Simulation summary

Experimentally, Cs2NaFeCl6 (Fm-3m) has a highest zone-centre phonon of 299.7 cm⁻¹ (single crystal, 110 K, polarised Raman scattering).
Q: What does rev-vdW-DF2 give for double perovskite Cs2NaFeCl6 [Fm-3m] (remark: without LO-TO splitting)?
A: The top zone-centre optical mode is 280 cm-1.

Experiment gives CuO (C2/c) a highest zone-centre phonon of 625 cm⁻¹ (monoclinic (tenorite), powder, 300 K, Raman spectroscopy).
Q: What does LDA give for tenorite (cupric oxide) (remark: without LO-TO splitting)?
A: The top zone-centre optical mode is 560 cm-1.

In the lab, Co3O4 (Fd-3m) shows a highest zone-centre phonon of 691 cm⁻¹ (normal cubic spinel, Raman).
Q: What does HSE06 give for spinel cobalt(II,III) oxide (remark: without LO-TO splitting)?
A: The top zone-centre optical mode is 740 cm-1.

Task: estimate the r2SCAN+D3 result for CdI2-type zirconium diselenide (remark: without LO-TO splitting).
Answer: top zone-centre optical mode 252 cm-1